First-principles data

Task: estimate the hybrid DFT (HSE06) result for SnZnK₂O₃ (P2₁3).
Answer: theoretical band gap 3.29 eV

Q: What does r2SCAN+rVV10 give for NbTe₂I₂ (P1̄)?
A: The volume is 33.5 Å³/atom.

Task: estimate the DFT (r2SCAN) result for a (011̄5)-oriented surface of Al₂Ni₃Si₂ (R3̄m) (no spin).
Answer: work function 4.63 eV

Task: estimate the DFT (r2SCAN) result for Heᵢ in TiZr₂N₃ (Immm).
Answer: change of the cell's net moment with one He atom added 0.00 μB

Q: What does DFT (r2SCAN) give for BaLuHO2 (Imma)?
A: The density is 7.40 g/cm³, the energy above competing phases is 45 meV/atom and the cohesive energy is 5.53 eV/atom.

Task: estimate the r2SCAN+rVV10 result for a (001)-oriented surface of LaSb₂Se (P4/nmm).
Answer: work function 5.41 eV

Task: estimate the DFT (r2SCAN) result for a (210)-oriented surface of InCsH₄ (Pnma).
Answer: surface energy 0.10 J/m2

Task: estimate the DFT (r2SCAN) result for Rb3W2Si2N8 (P-4m2).
Answer: density 4.78 g/cm³, energy above competing phases 39 meV/atom, cohesive energy 5.17 eV/atom and states at Fermi level 0.28 per eV per atom

Task: estimate the r2SCAN+rVV10 result for MgCa₄TeSe₄ (I4/m).
Answer: theoretical least direct gap 2.94 eV

Q: What does hybrid DFT (HSE06) give for (NH4)3NaSn4F12 (P1)?
A: The theoretical band gap is 4.77 eV.

Q: What does DFT (r2SCAN) give for Y₅Ce₃O₁₃ (R3̄)?
A: The density is 5.70 g/cm³, the energy above competing phases is 44 meV/atom and the cohesive energy is 7.08 eV/atom.

Q: What does DFT (r2SCAN) give for AlIr₂Si (P4/mmm)?
A: The density is 13.63 g/cm³, the cohesive energy is 6.34 eV/atom and the states at Fermi level is 0.211 per eV per atom.

Q: What does DFT (r2SCAN) give for Sr₅Si₃F (I4/mcm)?
A: The magnetic moment is 0.11 μB/atom.

Q: What does DFT (r2SCAN) give for HoNi6Pt24Pb (Pm) (remark: 4f moments left out)?
A: The largest atomic moment is 1.10 μB, the magnetisation is 0.25 T, the size of the spin polarisation at Fermi level is 22 % and the lead of parallel spins over the best other order is 9 meV per magnetic atom.

Q: What does hybrid DFT (HSE06) give for HgMg₃O₂F₄ (Ibca)?
A: The magnetic moment is 0.00 μB/atom.

Q: What does DFT (r2SCAN) give for W₈Zn₇Sr₁₆BaO₄₈ (P1̄)?
A: The magnetic moment is 0.00 μB/atom.

Q: What does hybrid DFT (HSE06) give for ZnCdSeS (R3m)?
A: The theoretical least direct gap is 1.63 eV and the theoretical band gap with spin-orbit coupling is 1.50 eV.
In experiments on Cd0.5Zn0.5S0.5Se0.5 (wurtzite, P63mc), the band gap is 2.43 eV (film, 300 K, optical transmission) and the band gap is 2.45 eV (film, 300 K, optical transmission).

Q: What does hybrid DFT (HSE06) give for Bi₂TeO₆ (Aea2)?
A: The theoretical band gap is 2.86 eV.

Q: What does DFT (r2SCAN) give for the (100) surface of LaI2Cl (I4/m)?
A: The surface energy is 0.07 J/m2.

Q: What does DFT (PBEsol) give for K2BeF4 (Pnma)?
A: The density is 2.68 g/cm³.

Task: estimate the DFT (r2SCAN) result for a (001)-oriented surface of Sn₂LiTe₃ (P4/mmm).
Answer: surface energy 0.14 J/m2

Task: estimate the DFT (r2SCAN) result for V_{N}[0] in Al₃₂SbN₃₁ (P4̄3m).
Answer: change of the net moment by a vacancy 1 μB

Q: What does r2SCAN+rVV10 give for Sc₂CsGe₂ (I4/mmm)?
A: The magnetic moment is 0.00 μB/atom.

Task: estimate the DFT (r2SCAN) result for Ti₃LiO₄ (C2/m) (remark: the magnetic order is undecided).
Answer: magnetic moment 0.00 μB/atom

Task: estimate the r2SCAN+rVV10 result for ZnCd₃Te₂Se₂ (Pmn2₁).
Answer: shear modulus 16 GPa and Young's modulus 43 GPa

Q: What does DFT (r2SCAN) give for Cu3Fe3Ga2Te8 (P-4)?
A: The volume is 27.2 Å³/atom.

Q: What does DFT (r2SCAN) give for the (103) surface of Ta2Ru2SnTe (I-42d)?
A: The surface energy is 2.08 J/m2.

Task: estimate the DFT (r2SCAN) result for Al₂Ru₃Hf (P3̄m1) (remark: the magnetic order is undecided).
Answer: magnetic moment 0.00 μB/atom

Q: What does DFT (r2SCAN) give for Al₂GaInP₄ (Pmn2₁)?
A: The volume is 21.6 Å³/atom.

Task: estimate the r2SCANh result for Zn₅Ge₄Ta₂O₁₈ (R3̄).
Answer: magnetic moment 0.00 μB/atom

Task: estimate the LAK result for Sc2HfN3 (I4/mmm).
Answer: formation energy -2.01 eV/atom

Task: estimate the DFT (PBEsol) result for V_{O}[0] in NbAgO₃ (R3c).
Answer: change of the net moment by a vacancy 0.00 μB